{"formula": "SnSi4C5", "sg": "R3m", "xc": "PET-OMat-S (machine-learned potential)", "mean atomic volume [A^3/atom]": 11.6}
{"formula": "As4Sb2STe8", "sg": "C2/m", "xc": "rVV10", "mean atomic volume [A^3/atom]": 30.2}
{"formula": "CdGeMgO6Sn", "sg": "R3, #146", "xc": "r2SCAN meta-GGA", "mean atomic volume [A^3/atom]": 11.0}
{"formula": "CsCl-type CsI", "sg": "Pm-3m", "xc": "PET-OMAD-S (machine-learned potential)", "mean atomic volume [A^3/atom]": 45.6, "experiment": "volume 47.62 Å³/atom (diffraction)"}
{"formula": "MgZn2-type Os2Zr", "case": "biaxially strained by +1.2% in the (0001) plane", "xc": "PET-MAD-S 1.6 (machine-learned potential)", "mean atomic volume [A^3/atom]": 17.0, "experiment": "unstrained Os2Zr (P63/mmc): volume 16.57 Å³/atom (diffraction)"}
{"formula": "O4SnW", "sg": "P4/mmm, #123", "xc": "DFT (PBE)", "mean atomic volume [A^3/atom]": 10.8, "experiment": "O4SnW (Pnna): volume 13.65 Å³/atom (diffraction)"}
{"formula": "clinocervantite (O2Sb)", "xc": "LAK", "mean atomic volume [A^3/atom]": 13.1, "experiment": "volume 12.66 Å³/atom (diffraction)"}
{"formula": "Pd4Se", "sg": "P-42_1c, #114", "case": "biaxially strained by -0.5% in the (001) plane", "xc": "PET-OMAD-S (machine-learned potential)", "mean atomic volume [A^3/atom]": 15.3}
{"formula": "CoNaO2", "sg": "C2/m, #12", "xc": "DFT (PBE)", "mean atomic volume [A^3/atom]": 10.6}
{"formula": "Pt4GeV", "sg": "P-6m2", "case": "-1.2% biaxial strain in the (0001) plane", "xc": "AM05", "mean atomic volume [A^3/atom]": 14.5}
{"formula": "F2Zn", "sg": "Pnma, #62", "case": "at a pressure of 2.5 GPa", "xc": "PET-OMAD-S (machine-learned potential)", "mean atomic volume [A^3/atom]": 11.1, "experiment": "F2Zn (P42/mnm) at ambient pressure: volume 11.56 Å³/atom (diffraction)"}
{"formula": "MgO4Zn3", "sg": "Pc, #7", "xc": "BLYP", "mean atomic volume [A^3/atom]": 12.7}
{"formula": "η-Hf3N2", "sg": "R-3m, #166", "xc": "DFT (PBEsol)", "mean atomic volume [A^3/atom]": 13.6}
{"formula": "Co3RuSi8", "sg": "C2/m, #12", "case": "at a pressure of 3 GPa", "xc": "DFT (PBEsol)", "mean atomic volume [A^3/atom]": 12.8}
{"formula": "BiLi2NbO6", "sg": "R-3, #148", "case": "biaxially strained by +1.5% in the (0001) plane", "xc": "DFT (PBE)", "mean atomic volume [A^3/atom]": 11.8}
{"formula": "Cr4O5", "sg": "Cmcm, #63", "xc": "MACE-MPA-0 (machine-learned potential)", "mean atomic volume [A^3/atom]": 10.6}
{"formula": "CdPbSe2", "sg": "P4mm, #99", "xc": "rVV10", "mean atomic volume [A^3/atom]": 29.0}
{"formula": "CrN2Nb", "sg": "P4/mmm, #123", "case": "ε_[100] = +3%, uniaxial", "xc": "DFT (PBEsol)", "mean atomic volume [A^3/atom]": 9.8}
{"formula": "Co3Fe13", "sg": "P4/mmm, #123", "case": "biaxially strained by -3% in the (001) plane", "xc": "DFT (PBE)", "mean atomic volume [A^3/atom]": 11.3}
{"formula": "HfO8Si3", "sg": "C222, #21", "xc": "DFT (PBEsol)", "mean atomic volume [A^3/atom]": 9.9}
{"formula": "Ni3Ru3ScZr", "sg": "P-4m2, #115", "case": "at a pressure of 7.5 GPa", "xc": "DFT (PBEsol)", "mean atomic volume [A^3/atom]": 13.2}
{"formula": "CsCl-type MgPd", "case": "ε_[001] = +3%, uniaxial", "xc": "PET-MAD-S 1.6 (machine-learned potential)", "mean atomic volume [A^3/atom]": 15.7, "experiment": "unstrained MgPd (Pm-3m): volume 15.78 Å³/atom (diffraction)"}
{"formula": "In2GaAlSb4", "sg": "P-4m2", "case": "+3% uniaxial strain along [001]", "xc": "MACE-MPA-0 (machine-learned potential)", "mean atomic volume [A^3/atom]": 33.1}
{"formula": "Ge5Si3", "sg": "Pmm2", "case": "-1.5% uniaxial strain along [100]", "xc": "r2SCAN meta-GGA", "mean atomic volume [A^3/atom]": 21.4}
{"formula": "β-Ga2O3", "sg": "C2/m, #12", "case": "biaxially strained by +2% in the (100) plane", "xc": "PET-OMat-S (machine-learned potential)", "mean atomic volume [A^3/atom]": 11.2, "experiment": "unstrained Ga2O3 (C2/m): volume 10.44 Å³/atom (273 K, diffraction)"}
{"formula": "wurtzite InP", "sg": "P63mc", "case": "+0.8% uniaxial strain along [1-100]", "xc": "GFN1-xTB (tight binding)", "mean atomic volume [A^3/atom]": 26.8, "experiment": "unstrained InP (F-43m): volume 25.27 Å³/atom (diffraction)"}
{"formula": "AsGa5PSb3", "sg": "R3m, #160", "xc": "DFT (PBEsol)", "mean atomic volume [A^3/atom]": 25.6}
{"formula": "MoS4Zr", "sg": "Cm, #8", "xc": "optB88-vdW", "mean atomic volume [A^3/atom]": 20.1}
{"formula": "AlSn", "sg": "P-6m2, #187", "xc": "SevenNet-0 (machine-learned potential)", "mean atomic volume [A^3/atom]": 25.2}
{"formula": "FeLa2O6Sc", "sg": "P4/mmm, #123", "xc": "PET-OMat-S (machine-learned potential)", "mean atomic volume [A^3/atom]": 12.9}
{"formula": "F4GeMoN2", "sg": "Amm2, #38", "xc": "PET-MAD-S 1.6+D3(BJ) (machine-learned potential)", "mean atomic volume [A^3/atom]": 14.8}
{"formula": "GeNb2", "sg": "P-3m1, #164", "xc": "PET-OMat-S (machine-learned potential)", "mean atomic volume [A^3/atom]": 18.5}